First-principles data

LaLuY2O6 [Pm] by PBEsol (remark: doubtful) -> direction-averaged hole mass m_h (harmonic mean) 1.069 m0
Sr₂NCl [R-3m, #166], C-on-N substitution (C_N), 1 in 7 by HSE06@PBE -> calculated energy separation between the highest filled and lowest empty states 1.384 eV, net magnetic moment of the simulation cell (spin only) 1 μ_B, largest local spin magnetic moment μ_spin 0.197 μ_B
NaBiS2 [R-3m] by PBE -> a 4.070 Å, unit-cell parameter c 20.46 Å, density ρ 5.025 g cm⁻³, average nearest-neighbor distance 2.879 Å, average distance between Na and its 6 nearest neighbours 2.954 Å
Tl₃AsSe₃ [R3m, #160], neutral As-on-Tl antisite (As_Tl), 28-atom cell by PBE0 (remark: doubtful) -> calculated widest DOS gap near the Fermi level E_F 1.333 eV [experiment: undoped Tl3AsSe3 (R3m): band gap 1.3 eV]
Ge2N2O [Cmc21], neutral Li interstitial, 30-atom cell, from the pure elements by SevenNet-l3i5 (machine-learned potential) -> ΔE_f -1.21 eV
(100)-oriented LiCuO₂ surface [C2/m, #12], 10.0 Å film by PBEsol -> conduction band minimum below the vacuum level 5.80 eV
Cu₂S [Cmcm, #63], P-on-S substitution (P_S), 1 in 8 by r²SCAN+SOC -> energy of substitution 0.74 eV
(100)-oriented NbMo surface [Cmmm, #65], 12.9 Å film by LDA (remark: doubtful) -> density of states within about 0.2 eV of the Fermi energy 0.984 states/eV per atom
Ni₃Cu₃Al₂ [R-3m, #166] by PBE -> V/N 12.0 Å^3/atom
ZrCuInBi [P4/nmm], (100) surface, 4.2 Å film by PBE -> average nearest-neighbor distance 2.757 Å, film thickness t from the outermost nuclear positions 4.621 Å, separation of the closest pair of atoms 2.731 Å
(11-20)-oriented YAlO₃ surface [R-3c, #167], 10.5 Å film by PBE -> valence band maximum below the vacuum level 6.53 eV
VFe, (110) surface slab, about 10 Å thick, with Al for the outermost V by PBE -> net magnetic moment μ 0.20 Bohr magnetons per atom
beta-Co by PBEsol -> V/N 10.4 Å^3/atom [experiment: volume 11.13 Å³/atom (291 K, diffraction)]
Sc2O3 [R-3c], neutral O interstitial, 40-atom cell, O-rich by PBEsol -> ΔE_f 1.20 eV
ScNbP2Br2 [Pm], sheet, 2 layers by PBE+D3(BJ) -> average nearest-neighbor distance 2.510 Å, distance between the outermost atomic planes 8.953 Å, avg. interlayer spacing 5.833 Å
(100)-oriented Cd₂ZnS₂Se surface [I-4m2, #119], 8.1 Å film by PET-OMat-S (machine-learned potential) -> specific surface energy 0.30 J/m2
Mo, (110) film, about 9 Å thick by revPBE -> density of states within about 0.2 eV of the Fermi energy 0.969 states/eV per atom
ordered Sb₂S₀.₅Se₂.₅, neutral missing Se atom (v_Se) (site 1 of 3) in a sheet, 20-atom cell, from the pure elements by PET-OMat-S (machine-learned potential) -> ΔE_f 1.70 eV
TaTi₄C₅ [R-3m, #166] by r²SCAN+rVV10 -> density of states within about 0.4 eV of the Fermi energy 0.196 states/eV per atom
(010)-oriented ordered Hf₀.₅Zr₀.₅O₂ surface [Pc, #7], 15.7 Å film by PBEsol -> conduction band minimum below the vacuum level 3.54 eV
In2SeS [P63mc], sheet, 1 layer by r²SCAN+D3(BJ) -> direction-averaged hole mass m_h (harmonic mean) 3.903 m0
SnPbSe2 [P4/mmm] by PBE0 (remark: doubtful: it includes the strain energy of another functional's geometry) -> formation energy referenced to the Fm-3m phases of PbSe and SnSe 12.52 meV/atom
Pb4Hf3ZrS12 [Pm] by LDA -> V/N 22.1 Å^3/atom
GeSi₅ [P-3m1, #164], neutral interstitial Cu (Cuᵢ), 48-atom cell by PBE (remark: doubtful: the moment doesn't fit the electron count, so bands are partly filled on this k-mesh) -> net magnetic moment of the simulation cell (spin only) 0.567 μ_B, largest local spin magnetic moment μ_spin 0.051 μ_B